We ran vdW-DF3-opt2 on Sc2Br3 (C2/m) and found that its E_form is -1.5 eV atom⁻¹. We ran r2SCAN+U on Ni7SnGe12O32 (Cm) and found that its E_form is -1.6 eV atom⁻¹. When Sc16ZnCa7Se32 (C2/m) is calculated with HSEsol, the E_form is -2.0 eV atom⁻¹. When Ga3CuAs2Se2 (P-4m2) is calculated with r2SCANh, the E_form is -0.5 eV atom⁻¹. We ran HSE06 on Cd3Mg2Se5 (Cmc21) and found that its E_form is -1.0 eV atom⁻¹. We ran r2SCAN on Sr2PbO4 (Pbam) and found that its E_form is -2.3 eV atom⁻¹. In experiments on it, the formation enthalpy is -1565 kJ/mol (powder, 298.15 K, isoperibol solution calorimetry in 6M HCl). We ran r2SCAN+rVV10 on AgCSeO3F3 (R-3) and found that its E_form is -1.0 eV atom⁻¹. When Ca2MgO3 (P-3m1) is calculated with PBE0, the E_form is -2.9 eV atom⁻¹.